Calculated properties

monoclinic CaNi3ZnAl (P2/m, no. 10), -1% uniaxial deformation along [100] / PET-OMat-S (machine-learned potential) / softest optical mode frequency at q = 0 (negative if unstable) 119.2 1/cm
orthorhombic RhAsO4 (Cmmm, no. 65), fixed RhSbO4 cell / r2SCAN meta-GGA / calculated band gap Eg 0.00 eV
trigonal Ti3MoCu2 (P-3m1, no. 164) / r2SCAN meta-GGA / average volume per atom 14.7 Å³/atom
9R perovskite BaSiO3, (11-20) in-plane biaxial strain of +2.4% / HSE12+SOC / calculated band gap Eg 5.49 eV
rhombohedral BiFeB2O6 (R-3, no. 148) / HISS (remark: not the ground state) / second-order elastic constant C33 191.1 GPa / second-order elastic constant C44 68.71 GPa / largest on-site spin moment 4.294 μ_B / ν_VRH 0.314 / longitudinal sound velocity vl (polycrystalline) 6.742 km s⁻¹ / transverse acoustic velocity vT in polycrystalline form 3.510 km s⁻¹
Mg2CdHgTe4 (P3m1) / r2SCAN meta-GGA / softest optical mode frequency at q = 0 (negative if unstable) 21.25 1/cm
tetragonal ordered AlAs0.25Sb0.75 (P-4m2, no. 115) / DFT (PBEsol) / bulk modulus 58 GPa
Y2Ni8SnGe (Immm) / HSEsol / calculated band gap Eg 0.00 eV
tetragonal CdGeP2 (P-4m2, no. 115), fixed ZnGeP2 cell / optB86b-vdW / N(E) within ~0.2 eV of EF 0.036 states/eV per atom
CaPdCuZn (R3m) / r2SCAN+SOC / average volume per atom 19.5 Å³/atom
monoclinic AgNCO (P21/m, no. 11) / rVV10 (remark: without LO-TO splitting) / highest Γ-point phonon frequency 2158 1/cm [measured: highest zone-centre phonon = 2152 cm⁻¹ (powder, FT-IR absorption)]
tetragonal BaPt2As2 (I4/mmm, no. 139) / PET-OMAD-S (machine-learned potential) (remark: without LO-TO splitting) / highest Γ-point phonon frequency 202 1/cm